With HSE06, we obtain for MgWRh2 (Cmmm, orthorhombic) a volume of 14.6 Å³ per atom.
With HSE06, we obtain for AgAu5Cd2 (I4/mmm, tetragonal) a volume of 18.1 Å³ per atom.
Calculations on Pt2NiCuAl2 (R3m, rhombohedral) with AM05 yield a volume of 16.0 Å³ per atom.
With r2SCAN+SOC, we obtain for Sc2AgC (R-3m, rhombohedral) a volume of 17.1 Å³ per atom.
With PET-OMAD-S (machine-learned potential), we obtain for CuHf3N4 (Pm-3m) a volume of 11.0 Å³ per atom.
Calculations on dimolybdenum carbide (P-3m1, trigonal) with optB88-vdW yield a volume of 12.8 Å³ per atom.
In experiments on RbAlO2 (Fd-3m), the volume is 15.47 Å³/atom (diffraction). Calculations on rubidium aluminate (I-42d, tetragonal) with N12 yield a volume of 15.2 Å³ per atom.
Calculations on La2CdCu (P4/mmm) with PBEsol yield a volume of 25.7 Å³ per atom.
Calculations on Sc4Al3 (P6/mmm) with optB88-vdW yield a volume of 20.1 Å³ per atom.
With r²SCAN, we obtain for TiTa4 (R-3m, rhombohedral) a volume of 17.8 Å³ per atom.
With HSE12, we obtain for TiMnIrSn (F-43m, cubic) a volume of 14.7 Å³ per atom.
Calculations on MgZn3O4 (I-42m, tetragonal) (+0.5% uniaxial deformation along [100]) with rigid-ion Morse (force field) yield a volume of 11.8 Å³ per atom.
With r²SCAN, we obtain for strontium aluminum niobate (Fm-3m, cubic) (-0.8% uniaxial deformation along [110]) a volume of 11.8 Å³ per atom.
With r²SCAN, we obtain for Ca2CdAl7 (P4mm, tetragonal) a volume of 21.3 Å³ per atom.
Calculations on MgLaRh4 (F-43m) with PBEsol yield a volume of 17.2 Å³ per atom.
Calculations on CsRb3Te2 (P-4m2) with LDA yield a volume of 48.8 Å³ per atom.